Within HSE06 hybrid DFT, tetragonal Al2InP2As (I-4m2, no. 119) (-1.5% biaxial strain parallel to (110)) is found to have an atomic volume of 22.5 Å³/atom.
tetragonal ordered Mg0.5Zn0.5O (P4/mmm, no. 123) (under uniaxial strain of -3% in the [110] direction) was studied in optB88-vdW, where its atomic volume equals 9.7 Å³/atom.
orthorhombic GaAl2CuLa (Fmm2, no. 42) was studied in HSE06 hybrid DFT, where its atomic volume equals 19.4 Å³/atom.
rhombohedral BaTiO3 (R3m) (+0.8% biaxial strain in the (0001) plane) was studied in GGA-PBEsol, where its atomic volume equals 12.9 Å³/atom. In experiments on unstrained BaTiO3 (R3m), the volume is 12.84 Å³/atom (diffraction).
hexagonal Ga2NiHf6 (P-62m, no. 189) was studied in HSE06 hybrid DFT, where its atomic volume equals 19.4 Å³/atom.
Within GGA-PBEsol, orthorhombic InBPSb (Pmm2, no. 25) is found to have an atomic volume of 20.5 Å³/atom.
Within r2SCAN+rVV10, orthorhombic SnHfGe2O8 (Pmmm, no. 47) is found to have an atomic volume of 10.7 Å³/atom.
Within HSE06+D3(BJ), trigonal Mo3TaS4Se4 (P3m1, no. 156) is found to have an atomic volume of 18.1 Å³/atom.
tetragonal V3Se2 (I4/mmm, no. 139) was studied in r2SCAN+D3(BJ), where its atomic volume equals 16.1 Å³/atom.
Within r2SCAN+D3(BJ), pseudobrookite-type aluminum titanate is found to have an atomic volume of 10.1 Å³/atom.
Within DFT-LDA, rhombohedral Na2RbAs (R-3m, no. 166) is found to have an atomic volume of 27.8 Å³/atom.
trigonal SnHfS4 (P3m1, no. 156) (-0.75% biaxial strain parallel to (0001)) was studied in rev-vdW-DF2, where its atomic volume equals 22.7 Å³/atom.
Within HSE12s, orthorhombic Zn3Zr2Si (Pmm2, no. 25) is found to have an atomic volume of 16.9 Å³/atom.
Within DFT-LDA, orthorhombic Al2Ga2PSb3 (Amm2, no. 38) is found to have an atomic volume of 25.9 Å³/atom.
Within GGA-PBEsol, Rb2InBiBr5Cl (P1) is found to have an atomic volume of 38.0 Å³/atom.
cubic Cu4ZrIn (F-43m, no. 216) was studied in PET-OMat-S (machine-learned potential), where its atomic volume equals 14.9 Å³/atom.
Within mBEEF, cubic SnRhMnTi (F-43m, no. 216) is found to have an atomic volume of 14.5 Å³/atom.
Within HSE06 hybrid DFT, trigonal Pt2TiLaGe2 (P-3m1, no. 164) is found to have an atomic volume of 19.0 Å³/atom.
orthorhombic Sn2CuAu2Ni (Immm, no. 71) (at p = 8 GPa) was studied in rev-vdW-DF2, where its atomic volume equals 16.7 Å³/atom.
Within PET-OMAD-S (machine-learned potential), monoclinic WP2 (tungsten diphosphide) (C2/m, no. 12) is found to have an atomic volume of 14.5 Å³/atom. As measured, it has a volume of 14.60 Å³/atom (diffraction).
Within PET-OMAD-S+D3(BJ) (machine-learned potential), rhombohedral TeSeO6 (R-3, no. 148) (under uniaxial strain of -1.2% in the [0001] direction) is found to have an atomic volume of 10.6 Å³/atom.
Within r2SCAN meta-GGA, tetragonal ordered GaSb0.2As0.8 (I-4m2, no. 119) is found to have an atomic volume of 23.9 Å³/atom.
Ca2FeO3 (P-3m1) was studied in PBEsol0, where its atomic volume equals 12.0 Å³/atom.
tetragonal CaSrCs2As2 (P-4m2, no. 115) was studied in SevenNet-l3i5 (machine-learned potential), where its atomic volume equals 40.9 Å³/atom.